Computed values

According to PBEsol, hexagonal close-packed Re has a mean atomic volume of 14.5 Å³ per atom. When it is measured, the volume is 14.71 Å³/atom (diffraction).